CuSn5 in Cmmm by BEEF-vdW -> atomic volume 25.8 A^3/atom
15R-ZnS, under uniaxial strain of +1.2% in the [11-20] direction by r²SCAN -> atomic volume 19.7 A^3/atom; vs experiment: unstrained ZnS (15-layer polytype, R3m): volume 19.85 Å³/atom (diffraction)
TiTa2C2 in Immm by optB88-vdW -> atomic volume 12.8 A^3/atom
ZrNb2Se4Te2 in P3m1 by r²SCAN+rVV10+SOC -> atomic volume 24.7 A^3/atom
In2B2P3Sb in R3m by GGA-PBEsol -> atomic volume 19.8 A^3/atom
BaZrP2 in R-3m by OFR2 -> atomic volume 24.3 A^3/atom
Ga2AlP3 in I-4m2, P = 1.5 GPa by r²SCAN -> atomic volume 20.0 A^3/atom
ordered CsCaAs0.5Sb0.5 in P4mm by LDA -> atomic volume 37.1 A^3/atom
Ti6O in P-31m, -2% biaxial strain in the (11-20) plane by SevenNet-l3i5 (machine-learned potential) -> atomic volume 15.1 A^3/atom; vs experiment: unstrained Ti6O (P-31m): volume 15.43 Å³/atom (diffraction)
Mn2N in P63/mmc, ε_biax = +1.2% in the (0001) plane by vdW-DF-cx -> atomic volume 8.7 A^3/atom
V6IrAl in Pm-3 by r²SCAN -> atomic volume 13.5 A^3/atom
Na2HOCl in P21/m by r²SCAN -> atomic volume 15.1 A^3/atom
Ag4CaAs2 in R-3m by PET-OMat-S (machine-learned potential) -> atomic volume 20.2 A^3/atom
monoclinic Nb6C5 in C2/m by r²SCAN+SOC -> atomic volume 12.2 A^3/atom; vs experiment: volume 12.00 Å³/atom (diffraction)
Nb2SeS in Pmm2 by HSE06 -> atomic volume 16.4 A^3/atom
Ca3Cu2Zn2P4 in P-3m1 by GGA-PBEsol -> atomic volume 18.1 A^3/atom; vs experiment: volume 18.71 Å³/atom (diffraction)
ordered Cs0.8K0.2H in R-3m by SCAN+rVV10 -> atomic volume 29.3 A^3/atom
InAl2NP2 in P3m1, at 4 GPa by PET-OMat-S (machine-learned potential) -> atomic volume 18.3 A^3/atom
BeCa3O4 in I-42m by MS-PBEl -> atomic volume 13.7 A^3/atom
Ga5P3As2 in Cm, at 2 GPa by GGA-PBEsol -> atomic volume 20.6 A^3/atom
V2Mo in P-3m1 by TM -> atomic volume 14.0 A^3/atom
ordered Zr0.5Ti0.5GeO4 in C222 by rigid-ion Morse (force field) -> atomic volume 11.5 A^3/atom
YWB4 in P6/mmm by r²SCAN -> atomic volume 10.0 A^3/atom
In3AsSb2 in I-4m2 by r²SCAN -> atomic volume 32.9 A^3/atom